* Fe2SeTe (P-6m2), (11-20) slab, 4.0 Å thick: GGA-PBE density of states within about 0.2 eV of the Fermi level 1.447 states/eV per atom, spin polarisation near the Fermi level -26.76 %, largest spin moment on one atom 3.050 μB
* Cu3Ni (Pm-3m): GGA-PBEsol formation energy 0.0 eV/atom
* CaCd2P2 (P-3m1): GGA-PBE calculated widest gap near the Fermi level 0.824 eV, calculated gap between filled and empty levels 0.824 eV [measured: band gap 1.58 eV (powder, photoluminescence)]
* RhCo2Ni2 (Immm): MACE-MPA-0 (machine-learned potential) volume 12 Å³/atom